r²SCAN0 run on ReSTe (I-4m2, no. 119), substitutional cobalt impurity at the rhenium site, 1 of 8 replaced (remark: doubtful: the moment doesn't fit the electron count, so bands are partly filled on this k-mesh) finished: computed gap between filled and empty levels = 0.000 eV, net spin moment of the cell = 1.5 μB, largest spin moment on one atom = 2.305 μB
HSE06+D3 run on NbCl3Br (C2/m, no. 12) finished: lattice constant a = 12.41 Å, lattice constant b = 6.897 Å, lattice constant c = 8.305 Å, density = 3.439 g/cm³, mean distance to the nearest neighbour = 2.393 Å, β of the conventional cell = 130.7 °
DFT (PBEsol) run on Sr5SnSe6 (C2/m, no. 12), (010) facet, t_film = 6.5 Å finished: ionization potential = 3.24 eV
r²SCAN+D3(BJ) run on CaAg2Ga (R-3m, no. 166) finished: energy of formation = -0.24 eV per atom
DFT (PBEsol) run on HfAu2Zn (Fm-3m, no. 225), (110) facet, t_film = 6.9 Å finished: density of states within about 0.2 eV of the Fermi level = 0.648 states/eV per atom
r2SCAN meta-GGA run on Mg2B (P-3m1) finished: density of states within about 0.4 eV of the Fermi level = 0.268 states/eV per atom, shear modulus (Hill average) = 44.85 GPa, Young's modulus (Hill average) = 110.5 GPa, elastic constant C11 = 190.8 GPa, elastic constant C12 = 35.55 GPa, elastic constant C13 = 20.74 GPa
HSE06 hybrid DFT run on Ni3PdAu3In2 (Cm, no. 8) finished: computed band gap = 0.00 eV
HSE06 hybrid DFT run on Ta5Mo2, thin film exposing the (001) face, around 14 Å thick, {310} surface in the parent cubic setting, substitutional V on the outermost Ta sites finished: work function = 3.77 eV
r2SCAN meta-GGA run on Ba4CaZn, (101) film, about 8 Å thick (on the ordered crystal's own axes) finished: work function = 2.32 eV
r2SCAN meta-GGA run on D024 TiPt3, substitutional strontium impurity at the titanium site (site 2 of 2), 1 of 12 replaced finished: substitution energy = 1.95 eV
SCAN run on pyrite-type GeN2, substitutional phosphorus impurity at the nitrogen site, 1 of 16 replaced (remark: doubtful: it includes the strain energy of another functional's geometry) finished: substitution energy = 2.29 eV
r2SCAN meta-GGA run on NiSiSe, (100) film, about 8 Å thick finished: ionization potential = 4.79 eV
HSE06 hybrid DFT run on GaAlBAs3 (Imm2, no. 44), (100) facet, t_film = 3.8 Å finished: ionization potential = 5.42 eV
HSEsol run on CsRbAuP (P21/m, no. 11), substitutional potassium impurity at the rubidium site, 1 of 8 replaced finished: computed widest gap near the Fermi level = 1.268 eV, computed gap between filled and empty levels = 1.268 eV
optB88-vdW run on Ag2HgI4 (P-42m, no. 111), substitutional cadmium impurity at the mercury site, Cd doping level: 16.7% finished: computed widest gap near the Fermi level = 1.166 eV, computed gap between filled and empty levels = 1.166 eV [measured: Ag2HgI4 (I-4): band gap = 2.45 eV (nanostructure, diffuse reflectance)]
DFT (PBEsol) run on SrMgAgAuZn (C2, no. 5) finished: volume = 22.0 Å³ per atom
r2SCAN meta-GGA run on MnAuO3 (P-1, no. 2), substitutional hydrogen impurity at the oxygen site (next to 1 Au and 2 Mn), 1 of 18 replaced (remark: not the ground state) finished: computed widest gap near the Fermi level = 0.484 eV, computed gap between filled and empty levels = 0.484 eV
HISS run on Sc2Ge2Se5 (Cm, no. 8), (010) facet, t_film = 5.5 Å finished: electron affinity = 3.06 eV
PET-OMat-S (machine-learned potential) run on Mn2ZnC (R-3m, no. 166) finished: elastic constant C44 = 60.76 GPa, Poisson's ratio (Hill average) = 0.300, longitudinal speed of sound in a polycrystal = 5.938 km/s, transverse speed of sound in a polycrystal = 3.176 km/s, elastic Debye temperature = 471.9 K
DFT (PBEsol) run on Ru2Al3 (I4/mmm, no. 139), substitutional cobalt impurity at the ruthenium site, 1 of 10 replaced finished: density of states within about 0.4 eV of the Fermi level = 0.301 states/eV per atom
DFT (PBEsol) run on ZrPdNiSn (F-43m, no. 216), substitutional hafnium impurity at the zirconium site, 1 of 8 replaced finished: substitution energy = 0.11 eV
DFT (PBEsol) run on Ru3PtGeSi3, thin film exposing the (110) face, ≈11 Å thick, Si → V substitution at the outermost Si sites finished: density of states within about 0.2 eV of the Fermi level = 0.579 states/eV per atom, spin polarisation near the Fermi level = 23.79 %, largest spin moment on one atom = 0.889 μB
HSE06 hybrid DFT run on Cu2In2Sb (C2/m, no. 12), substitutional nickel impurity at the copper site, 1 of 12 replaced finished: density of states within about 0.4 eV of the Fermi level = 0.304 states/eV per atom
SevenNet-l3i5 (machine-learned potential) run on CaAu2 (Imma, no. 74), neutral nitrogen interstitial defect, 24-atom supercell, Ca-rich conditions finished: defect formation energy = 1.56 eV